Within PET-OMat-S+D3(BJ) (machine-learned potential), a neutral N vacancy (V(N)) (next to 1 Al, 1 In and 3 Mg) in TiInAlMgN₄ in P3m1 (supercell size: 32 atoms, reference: pure elements) is found to have a defect formation enthalpy ΔHf of 1.96 eV.
Co-site Pd (Pd(Co)) in alpha′-FeCo (12.5% Pd substitution) was studied in GGA-PBE, where its cell length a equals 2.870 Å, its doped-site bond distance d_avg, averaged over the 8 nearest neighbours equals 2.547 Å and its atomic volume change ΔΩ/Ω0 equals 3.006 %.
Within r²SCAN, L12 AuAg₃ is found to have a density of states within about 0.4 eV of the Fermi energy of 0.254 states/eV per atom.
Within LDA (VWN), Sb₄Se₃Te₂S in Pm (remark: doubtful: it includes the strain energy of another functional's geometry) is found to have a mixing enthalpy with respect to P2/m Sb₄Se₃Te₃ and P2/m Sb₄Se₃S₃ of 16.71 meV/atom.
The (100) surface of CoAgLaGe₂ in I4̄m2 (film thickness 4.2 Å) was studied in MACE-MPA-0 (machine-learned potential), where its surface energy σ equals 0.92 J m-2.
Within r²SCAN, a slab model of the (0001) surface of Li (lithium) (roughly 10 Å in thickness, outermost Li sites occupied by Ag) is found to have a calculated band gap Eg of 0.00 eV.
SnMoO5 in Pmc21 was studied in r2SCAN+SOC, where its conduction-band effective mass equals 1.50 m_e.
Within HSE06@PBE, a two-dimensional crystal of HgGeBr₅Cl is found to have a calculated band gap Eg of 2.55 eV.
Within LDA, VAlSe₄ in P2/m is found to have a density of states within about 0.2 eV of the Fermi energy of 0.477 states/eV per atom and a largest local magnetic moment (spin contribution) of 0.001 Bohr magnetons.
Within GGA-PBEsol, cubic europium(II) fluoride is found to have a cell length a of 5.751 Å, a mass density of 6.635 g/cm^3, an average nearest-neighbor distance ⟨dNN⟩ of 2.490 Å and a mean bond length at the F site for 4-fold coordination of 2.490 Å. Experiment gives it a = 5.836 Å (fluorite) and a density of 6.495 g/cm³ (cubic).
In₂BrI in Amm2 was studied in GGA-PBE, where its cell length a equals 4.830 Å, its length of lattice vector b equals 4.786 Å and its c equals 12.78 Å.
Within PET-OMat-S (machine-learned potential), Sn₂Pb₂Te₃Se in I4/mmm is found to have a Debye temperature from elastic constants of 173.2 K.
Within GGA-PBE, the (112̄0) surface of CaMgSi (calcium magnesium silicide) in P6̄m2 (film thickness 11.4 Å) (remark: doubtful: it includes the strain energy of another functional's geometry) is found to have a surface energy σ of 0.85 J m-2.
Within SevenNet-0 (machine-learned potential), PtIrO₄ in P4̄2₁m is found to have a lowest ω_opt(Γ) (< 0 if imaginary) of 100.1 cm⁻¹.
Within GGA-PBEsol, the (110) surface of ZnSnMg₂O₄ in I4mm (film thickness 4.3 Å) is found to have a surface energy σ of 0.47 J m-2.
Within GGA-PBE, a two-dimensional crystal of TaHfSe₄ in C2/m (2 ML) (remark: doubtful) is found to have a density of states within about 0.2 eV of the Fermi energy of 0.388 states/eV per atom.
Within GGA-PBEsol, Co-site In (In(Co)) in WCoBa₂O₆ in Fm3̄m (substituted fraction x = 1/4) is found to have a cell length a of 8.091 Å, a doped-site bond distance d_avg, averaged over the 6 nearest neighbours of 2.111 Å and an atomic volume change ΔΩ/Ω0 of 2.638 %.
NaNb2O5 in Cmmm was studied in GGA-PBEsol, where its density of states within about 0.4 eV of the Fermi energy equals 0.191 states/eV per atom.
Ag5PS4 in Cmc21 was studied in SevenNet-0 (machine-learned potential), where its mean atomic volume equals 22.7 A^3/atom.
Ga-site Si (Si(Ga)) (site 1 of 2) in 2H ε-gallium selenide (substituted fraction x = 1/16) was studied in PBE+D3(BJ), where its calculated largest eigenvalue gap in the neighborhood of the Fermi level equals 0.517 eV and its calculated electronic gap between occupied and empty levels equals 0.000 eV. Measurements on undoped GaSe (epsilon (2H) layered polytype, P-6m2) find a band gap of 1.95 eV (optical absorption).
The (112̄0) surface of ScAlO₃ (scandium aluminate) in R3c (film thickness 5.1 Å) was studied in GGA-PBE, where its ionization potential (IP) equals 6.40 eV.
Sn-site In (In(Sn)) in SnSi₃ in P4̄m2 (10% In substitution) was studied in GGA-PBE (remark: doubtful: the k-points may have missed a band edge, or a crossing of bands), where its calculated largest eigenvalue gap in the neighborhood of the Fermi level equals 0.376 eV.
Within GGA-PBE, the (100) surface of InGa2As3 in Imm2 (8.1 Å film) (remark: doubtful: the cell isn't fully relaxed) is found to have an ionization potential (IP) of 4.82 eV.
A two-dimensional crystal of BAs (boron arsenide) in P6₃/mmc (4 ML) was studied in rev-vdW-DF2 (remark: doubtful), where its work function equals 5.14 eV.